DFT results

Crystal	Symmetry	Case	measured	Theory	Remark	Result
CdFe2O4	I41/amd	(001)-plane biaxial strain: -2%	-	PBEsol	-	largest spin moment on one atom 3.561 μB; mean in-plane stress, positive in tension -2.179 GPa
anti-La2O3-type Mg3Sb2	-	-	volume = 26.18 Å³/atom (diffraction)	r²SCAN+D3(BJ)	-	volume 25.6 Å³ per atom
rock-salt ScN	-	-	volume = 10.94 Å³/atom (diffraction)	SCAN	-	volume 11.3 Å³ per atom
In3PAs2	I-4m2	-	-	r2SCAN	doubtful: it includes the strain energy of another functional's geometry	energy of formation -0.39 eV per atom
GeBi2Te4	R-3m	-	highest zone-centre phonon = 159.8 cm⁻¹ (single crystal, 4 K, Raman scattering)	GFN1-xTB (tight binding)	without LO-TO splitting	top optical phonon 182 cm⁻¹
CaSnZr2O6	P4/mmm	-	-	r2SCAN	without LO-TO splitting	top optical phonon 793 cm⁻¹
TaNb6N7	R-3m	-	-	PET-MAD-S 1.6 (machine-learned potential)	-	volume 10.8 Å³ per atom
CoMnO3	R-3	+0.8% biaxial strain in the (0001) plane	-	PBEsol	not the ground state	volume 9.4 Å³ per atom
CuGaS2	P3m1	-3% biaxial strain in the (0001) plane, other dimensions held	-	PBE+D3	doubtful	density of states within about 0.2 eV of the Fermi level 0.081 states/eV per atom
Mg2Si	Fm-3m	-	volume = 21.22 Å³/atom (diffraction)	PET-OMat-S (machine-learned potential)	-	volume 21.5 Å³ per atom
RuPdSi4	R-3m	-0.5% biaxial strain in the (0001) plane	-	MACE-MPA-0 (machine-learned potential)	doubtful: it relaxed to a cell whose proportions differ from the given one's by over 8%	energy relative to the unstrained cell 0.290 meV/atom; mean in-plane stress, positive in tension -0.544 GPa
RbSbF6	R-3	using the RbAsF6 cell parameters	-	r2SCAN	-	lowest optical phonon at the zone centre (negative if imaginary) 92.95 cm⁻¹; mean electronic relative permittivity 2.085; long-wavelength refractive index (mean over directions) 1.444; birefringence (extraordinary less ordinary index) 0.014
BiVBr6	-	2D form, uniaxially strained by +3% along a shortest lattice vector	-	PBEsol	-	net moment 0.25 μB per atom
ZrVN2	R-3m	-	-	r2SCAN	-	density 6.811 g/cm³; mean distance to the nearest neighbour 2.159 Å; lattice constant a 3.120 Å; lattice constant c 14.76 Å; mean distance from the Zr site to its 6 nearest neighbours 2.229 Å
layered perovskite Sr2MoO4	I4/mmm	at 4 GPa	-	PBEsol	-	volume 13.5 Å³ per atom
AlGaO3	R3c	(0001)-plane biaxial strain: +3.6%	AlGaO3 (alloy, R-3c): band gap = 6.45 eV (film, XPS energy-loss onset)	GW (G0W0 from PBEsol)	-	calculated band gap 5.55 eV